Calculated properties

SrSnO3 [P4/mbm], +1.6% biaxial strain in the (001) plane
functional: DFT (PBE)
strain along the (001) plane normal: -1.040 %

ZnSiO₃ (zinc metasilicate) [Imm2], +2.4% biaxial strain in (100), no Poisson relaxation
functional: DFT (PBEsol)
effective mass of electrons: 0.30 mₑ

Co₂IrTa [P4/mmm], +3.38% [110]/[001] shear strain
functional: PET-OMat-S (machine-learned potential)
remark: without LO-TO splitting
highest Γ-point phonon frequency: 248 cm^-1

Sn₂MgSr₂BaO₈ [P-3m1]
functional: SevenNet-0+D3(BJ) (machine-learned potential)
volume: 15.5 A^3/atom

ZnNiO₂ [R-3m]
functional: rev-vdW-DF2
volume: 11.6 A^3/atom

vacancy-ordered double perovskite rubidium hexachlorostannate(IV) [Fm-3m], +3% strain along the [110] axis, no transverse cell relaxation
functional: DFT (PBEsol)
remark: without LO-TO splitting
highest Γ-point phonon frequency: 300 cm^-1
lab value: Rb2SnCl6 (Fm-3m): highest zone-centre phonon = 318 cm⁻¹ (at room temperature, by Raman spectroscopy, on small crystals)

ordered Al₀.₅In₀.₅N [R-3m], uniaxial strain ∥ [0001]: +0.75%
functional: DFT-LDA
ΔE vs. the undeformed cell: 0.750 meV per atom
longitudinal stress in uniaxial tension (+) or compression (−): 3.418 GPa

ordered Cd₀.₈Zn₀.₂Te [Imm2]
functional: PBE+D3
formation energy from the elements: -0.54 eV/atom

beta-quartz silicon(IV) oxide
functional: DFT (PBE)
formation energy from the elements: -2.68 eV/atom
lab value: SiO2 (alpha quartz, P3121): formation enthalpy = -910.94 kJ/mol

GaB₃N₂P₂ [Cm]
functional: PBE+D3(BJ)
mean density of states in a window of roughly ±0.2 eV centred on EF: 0.152 states/eV per atom

Mg₃SbBi [P3m1], (0001) in-plane biaxial strain of +1.6%
functional: DFT (PBEsol)
volume: 27.2 A^3/atom

rock salt zirconium(III) nitride [Fm-3m]
functional: DFT (PBEsol)
volume: 11.8 A^3/atom
lab value: volume = 11.99 Å³/atom (diffraction)